Ta5NbRh2 in P-4m2 was studied in DFT (LDA) (remark: doubtful: it includes the strain energy of another functional's geometry), where its formation energy per atom equals -0.30 eV atom⁻¹.

Within DFT-PBEsol, LaBiO2Br2 in #99 is found to have a low-frequency dielectric constant of 34.1.

MgZnGeS4 in I-4 was studied in DFT-r2SCAN, where its hole effective mass m_h* harmonically averaged over directions equals 0.656 m_0.

Al4SbBi3 in #215 was studied in DFT (LDA) (remark: doubtful: the gap is so narrow that the bands may be inverted), where its hole effective mass m_h* harmonically averaged over directions equals 0.046 m_0.

Within DSH+SOC, zinc-blende BeSe in #216 (under biaxial strain of +0.5% in the (001) plane) is found to have a calculated electronic band gap of 3.77 eV. As measured, unstrained BeSe (adamantine, F-43m) has a band gap of 4.3 eV (300 K).

Within HSEsol, CaCuGe in P4/nmm is found to have a calculated electronic band gap of 0.00 eV.

GdScO2 in #166 (pressure: 12 GPa) was studied in DFT-PBEsol, where its atomic volume equals 15.5 Å3/atom.

D022 TaPd3 in #139 (under biaxial strain of -1.5% in the (001) plane) was studied in DFT-PBEsol, where its atomic volume equals 14.7 Å3/atom. Experiment gives unstrained TaPd3 (I4/mmm) a volume of 15.01 Å³/atom (diffraction).

Within DFT-PBEsol, ordered Ge0.25Si0.75C in #115 (remark: without LO-TO splitting) is found to have a maximum zone-center phonon frequency (no LO-TO splitting) of 889 1/cm.

Zr2TiNb6 in #69 (pressure: 3 GPa) was studied in DFT-PBEsol (remark: without LO-TO splitting), where its maximum zone-center phonon frequency (no LO-TO splitting) equals 194 1/cm.

Within DFT (LDA), L10 NiFe (+1.5% biaxial strain in (110), no Poisson relaxation) is found to have a calculated electronic band gap of 0.00 eV.

InAl2P3 in #156 (under biaxial strain of +1% in the (0001) plane) was studied in DFT-HSE06, where its calculated electronic band gap equals 2.06 eV.

Within DFT-r2SCAN, DyIrSi3 in #107 (-2% [100] uniaxial strain) (remark: doubtful: the cells may be in different spin or electronic states, so their differences needn't come from the stated change) is found to have an atomic volume of 16.9 Å3/atom.

Within DFT-r2SCAN, Sr2CoAuN in #123 is found to have an a-axis length of 5.398 angstrom, a length of lattice vector c of 3.525 angstrom, a mass per unit volume of 7.196 g cm⁻³ and a mean nearest-neighbor separation of 2.429 angstrom.

VRuRhPt in #47 was studied in DFT-PBEsol, where its calculated electronic band gap equals 0.00 eV.

Within DFT-PBEsol, Ba2SrCaSe4 in #10 (remark: doubtful) is found to have a m_e* of 0.40 m_0.